DFT results

layered hexagonal MoMgN2 | PBEsol | unit-cell parameter a 2.899 angstrom | unit cell dimension c 10.51 angstrom | theoretical density 6.440 g/cm³ | nearest-neighbor distance averaged over all atoms 2.118 angstrom | distance from molybdenum to the closest atom in its first coordination shell 2.108 angstrom | longest Mo–neighbour distance in the first coordination sphere 2.108 angstrom [experiment: a = 2.924 Å (powder XRD)]
NaNCO (R3m), at 7.5 GPa | r2SCAN | unit-cell parameter a 3.274 angstrom | unit cell dimension c 15.01 angstrom | theoretical density 2.324 g/cm³ | nearest-neighbor distance averaged over all atoms 1.466 angstrom | distance from carbon to the closest atom in its first coordination shell 1.178 angstrom | longest C–neighbour distance in the first coordination sphere 1.221 angstrom [experiment: NaNCO (F5_1 type, R3m) at ambient pressure: density 1.937 g/cm³; NaNCO (R3m) at ambient pressure: a = 3.576, c = 15.1 Å]
tetragonal ordered Sc0.75Al0.25N (No. 139) | PBEsol | unit-cell parameter a 4.404 angstrom | unit cell dimension c 8.695 angstrom | theoretical density 4.291 g/cm³ | nearest-neighbor distance averaged over all atoms 2.146 angstrom | distance from nitrogen to the closest atom in its first coordination shell 2.091 angstrom | longest N–neighbour distance in the first coordination sphere 2.256 angstrom
tetragonal zinc(II) fluoride, external pressure of 6 GPa | PBEsol | unit-cell parameter a 4.625 angstrom | unit cell dimension c 3.104 angstrom | theoretical density 5.171 g/cm³ | nearest-neighbor distance averaged over all atoms 1.981 angstrom | distance from fluorine to the closest atom in its first coordination shell 1.981 angstrom | longest F–neighbour distance in the first coordination sphere 2.018 angstrom [experiment: ZnF2 (P42/mnm) at ambient pressure: density 4.95 g/cm³ (298 K); ZnF2 (rutile, P42/mnm) at ambient pressure: a = 4.72, c = 3.14 Å]
yuanjiangite (SnAu) | PBEsol | unit-cell parameter a 4.336 angstrom | unit cell dimension c 5.534 angstrom | theoretical density 11.63 g/cm³ | nearest-neighbor distance averaged over all atoms 2.814 angstrom | distance from tin to the closest atom in its first coordination shell 2.860 angstrom | longest Sn–neighbour distance in the first coordination sphere 2.860 angstrom [experiment: a = 4.32, c = 5.53 Å (NiAs type), density 11.6 g/cm³ (NiAs type)]
cubic digold sulfide (No. 224) | r2SCAN | unit-cell parameter a 5.276 angstrom | theoretical density 9.634 g/cm³ | nearest-neighbor distance averaged over all atoms 2.285 angstrom [experiment: a = 5.021 Å (diffraction), density 11 g/cm³ (cubic, 298 K)]
perovskite KZnF3 (Pm-3m), at 12 GPa | r2SCAN | unit-cell parameter a 3.909 angstrom | theoretical density 4.490 g/cm³ | nearest-neighbor distance averaged over all atoms 2.116 angstrom | distance from fluorine to the closest atom in its first coordination shell 1.954 angstrom | longest F–neighbour distance in the first coordination sphere 1.954 angstrom | change in cell volume -10.12 % [experiment: KZnF3 (Pm-3m) at ambient pressure: a = 4.056 Å; KZnF3 (cubic perovskite, Pm-3m) at ambient pressure: density 4.024 g/cm³ (295 K, X-ray density)]
trigonal Mg2SrN2 (No. 164), uniaxial [11-20] strain of +0.8% | PBEsol | unit-cell parameter a 3.609 angstrom | unit cell dimension c 6.315 angstrom | theoretical density 3.810 g/cm³ | nearest-neighbor distance averaged over all atoms 2.270 angstrom | distance from magnesium to the closest atom in its first coordination shell 2.158 angstrom | longest Mg–neighbour distance in the first coordination sphere 2.232 angstrom [experiment: unstrained Mg2SrN2 (P-3m1): a = 3.622, c = 6.359 Å]
cubic perovskite Rh3ScB | PBEsol | unit-cell parameter a 4.071 angstrom | theoretical density 8.973 g/cm³ | nearest-neighbor distance averaged over all atoms 2.204 angstrom [experiment: a = 4.078 Å (diffraction)]
B1 rubidium chloride | PBEsol | unit-cell parameter a 6.544 angstrom | theoretical density 2.866 g/cm³ | nearest-neighbor distance averaged over all atoms 3.272 angstrom [experiment: a = 6.55 Å, density 2.76 g/cm³ (cubic, 298 K)]
zinc-blende beryllium monosulfide | PBEsol | unit-cell parameter a 4.837 angstrom | theoretical density 2.411 g/cm³ | nearest-neighbor distance averaged over all atoms 2.094 angstrom | distance from sulfur to the closest atom in its first coordination shell 2.094 angstrom | longest S–neighbour distance in the first coordination sphere 2.094 angstrom [experiment: a = 4.862 Å (zinc blende), density 2.36 g/cm³ (cubic, 298 K)]
WC-type niobium(III) nitride, (11-20) in-plane biaxial strain of -2% | PBEsol | unit-cell parameter a 2.901 angstrom | unit cell dimension c 2.799 angstrom | theoretical density 8.556 g/cm³ | nearest-neighbor distance averaged over all atoms 2.181 angstrom | distance from nitrogen to the closest atom in its first coordination shell 2.181 angstrom | longest N–neighbour distance in the first coordination sphere 2.200 angstrom [experiment: unstrained NbN (NaCl type, Fm-3m): density 8.4 g/cm³; unstrained NbN (WC type, P-6m2): a = 2.95, c = 2.772 Å (N-deficient, NbN0.80-NbN0.90)]